| Crystal | Symmetry | System | Theory | V/N [Å³/atom] | observed |
|---|---|---|---|---|---|
| hcp Sc | #194 | - | PBEsol+U | 23.6 | volume 25.00 Å³/atom (diffraction) |
| In2GaAlSb4 | #25 | -1.5% uniaxial strain along [010] | PET-MAD-S 1.6 (machine-learned potential) | 31.8 | - |
| NiPt | #221 | - | revPBE | 13.6 | - |
| ordered Sn0.25Si0.25Ge0.5 | #25 | - | PBEsol | 24.9 | - |
| NaCu3O2 | #166 | at 10 GPa | TPSS | 13.3 | - |
| HfO2 | #137 | +3% biaxial strain in the (001) plane | PBEsol | 11.3 | unstrained HfO2 (P21/c): volume 11.53 Å³/atom (diffraction) |
| SiSe2 | #122 | - | PET-MAD-S 1.6 (machine-learned potential) | 26.1 | SiSe2 (Ibam): volume 28.28 Å³/atom (diffraction) |
| BaSrZr2O6 | #123 | - | SevenNet-0 (machine-learned potential) | 15.1 | - |
| H4MgO2Cl2 | #12 | - | rSCAN | 12.5 | volume 12.65 Å³/atom (298 K, diffraction) |
| Ni2AlO4 | #227 | - | PBE | 9.7 | - |
| PtSnWSe6 | #156 | at 2 GPa | rev-vdW-DF2 | 21.8 | - |
| CoPt2NiSi4 | #6 | at 3 GPa | r²SCAN | 13.2 | - |
| ordered Hf0.5Zr0.5N | #187 | -3% uniaxial strain along [0001] | r²SCAN | 11.6 | - |
| wurtzite-derived ZnSiN2 | - | -2% uniaxial strain along [001] | PBEsol | 10.2 | - |
| Si2GeO6 | #21 | +1.6% biaxial strain in the (001) plane | PET-OMat-S (machine-learned potential) | 15.1 | - |
| TaNbAsP | #8 | -0.75% biaxial strain in the (010) plane | PBE | 16.7 | - |